Calculated properties

Compound; Symmetry; System; Theory; Remark; Result; experiment
Zn2SnSiP4; I-4; interstitial Al; a hydrogen-like model (on r²SCAN's band mass); a hydrogen-like estimate; donor CTL below the CB minimum 0.04 eV; -
CuPdS2; Pmna; -; DFT-r2SCAN; -; enthalpy of formation -0.3 eV/atom; -
Zn2GeSe4; I-42m; -; derived from HSE06, and from the study of doping limits (r²SCAN, against HSE06's band edges); -; doping-limit window width 1.49 eV; -
Nb2F5; Im-3m; -; r²SCAN+rVV10; -; "effective hole mass m_h* along the direction of smallest mass 25.88 mₑ; largest principal effective mass of holes 25.88 mₑ; splitting between the spin-up and spin-down valence band maxima 1.06 eV; splitting between the top two valence bands at the VBM 1.13 eV"; -
La12Y11BiO24(O2)12; Cm; (001) slab; DFT-r2SCAN; -; surface energy σ 0.9 J m⁻²; -
Ag32Sn7ReSe32; Cm; -; r²SCAN+rVV10; the magnetic order is undecided; "maximum local moment m_max 0.66 μB; volume magnetization μ_0M 0.01 T; spin polarization ratio at the Fermi energy (absolute value) 56 %; magnetic energy difference ΔE = E_other − E_FM (lowest-energy other order) -1 meV per magnetic atom"; -
MgAgSb; I-4c2; -; DFT-r2SCAN; -; cell volume per atom 22 Å^3/atom; volume = 22.27 Å³/atom (diffraction)
SmAgAs2; Pnma; -; DFT-r2SCAN; -; "density ρ 7.94 g/cm3; decomposition energy ΔE_d (compound minus competing phases) 5 meV per atom; D(E_F) 0.11 per eV per atom"; -
Sn5O6; P21/c; -; r²SCAN+rVV10; -; "density ρ 6.04 g/cm3; decomposition energy ΔE_d (compound minus competing phases) 166 meV per atom; cohesive energy 4.52 eV/atom"; -
Cu8H; Fm-3m; non-spin-polarized; DFT-r2SCAN; -; enthalpy of formation 0.1 eV/atom; -
Sr16Nb7SbO24N8; Amm2; -; G0W0 with spin-orbit coupling; -; calculated electronic band gap 1.8 eV; -
Na2Pb3Br8; C2/m; -; DFT-HSE06; -; calculated electronic band gap 3.8 eV; -